Compound, Symmetry, Case, Functional, Remark, Result, measured
KBiSSe, R3m, -, PET-MAD-S 1.6 (machine-learned potential), -, "single-crystal elastic constant C44 24.90 GPa; Voigt-Reuss-Hill Poisson ratio ν_VRH 0.252; polycrystalline P-wave velocity 3.565 km/s; speed of sound (shear waves, polycrystal) 2.053 km/s; Debye temperature ΘD from the average sound velocity 220.9 K", -
Sr2NiAuN, P4/mmm, -, r2SCAN, -, mass per unit volume 7.123 g/cm^3; nearest-neighbor distance averaged over all atoms 2.439 Å; lattice parameter along the a axis 5.381 Å; unit-cell parameter c 3.582 Å; mean distance between the nickel site and the 2 closest atoms 1.791 Å, -
ZrRuPtZn, Pmmm, -, r2SCAN+rVV10, -, formation energy from the elements -0.73 eV atom⁻¹, -
NbW₂, Cmme, -, r2SCAN, -, EPC constant λ 0.276; electron MFP at 300 K 14.47 nm, -
BaGa₄Al₃, P4/mmm, -, r2SCAN, -, lattice parameter along the a axis 4.715 Å; unit-cell parameter c 7.764 Å; mass per unit volume 4.783 g/cm^3; nearest-neighbor distance averaged over all atoms 2.745 Å, -
CaHfO₃, Cmcm, -, HSE06, -, mean atomic volume 12.5 Å³ per atom, -
TiGeTe₄, P2₁2₁2, -, N12, -, formation energy from the elements -0.24 eV atom⁻¹, -
Mg2CdS3, Cc, on the lattice of Mg2ZnS3, SCAN0, -, computed bandgap energy 4.94 eV, -
LaPt2Ag3, P6/mmm, -, PBEsol, -, min. optical phonon freq. at Γ (imag. as negative) 42.23 cm-1; 300 K lattice-scattering resistivity in the basal plane 21.83 μΩ-cm; phonon-limited resistivity along the c axis at 300 K 5.631 μΩ-cm; EPC constant λ 0.179; electron MFP at 300 K 18.77 nm, -
La₂Au₃Cu, Pmm2, -, HSE06, -, DOS within ~0.2 eV of EF 0.638 states/eV per atom, -
BeZnS₂, P4̄m2, -, mBEEF, -, formation energy from the elements -1.01 eV atom⁻¹, -
CoSi₂, I4/mcm, -, HSE06, -, formation energy from the elements -0.17 eV atom⁻¹, CoSi2 (Fm-3m): formation enthalpy -24.6 kcal/mol (298 K)
Hf₂Ti₂O, P3̄m1, -, LAK, -, computed bandgap energy 0.00 eV, -
Cu2Ag, P4/nmm, -, HSE06, -, computed bandgap energy 0.00 eV, -
In₃GaAl₂N₆, P3m1, -, MACE-MPA-0 (machine-learned potential), -, mean atomic volume 13.4 Å³ per atom, -
Ba2Bi2O2TeS2, C2/m, -, PBEsol, doubtful, harmonic average of the effective mass of holes over crystal directions 0.564 m_0, -
PbCd2S3, Imm2, -, PET-OMAD-S (machine-learned potential), -, mean atomic volume 27.7 Å³ per atom, -
eta-AuSn₄, Ccce, -, PBEsol, -, mean atomic volume 24.9 Å³ per atom, AuSn4 (Aea2): volume 24.84 Å³/atom (diffraction)
ordered NbGe₀.₂₅Sn₀.₇₅, P4̄3m, -, PBEsol+SOC, -, DOS within ~0.2 eV of EF 1.396 states/eV per atom, -
Pt2CuAl, Pmmm, -, HSE06, without LO-TO splitting, ω_max(Γ) 300 cm-1, -
Mg3Cd3Se2Te4, P3m1, -, PBEsol, -, formation energy from the elements -0.70 eV atom⁻¹, -
BaNiO3, P63mc, +1% biaxial strain in the (0001) plane, TASK, -, computed bandgap energy 1.66 eV, -
MoMn₂Al, Fm3̄m, -, PBEsol, -, formation energy from the elements -0.20 eV atom⁻¹, -
BaGeF4, P4/mmm, -, MS1, -, mean atomic volume 16.7 Å³ per atom, -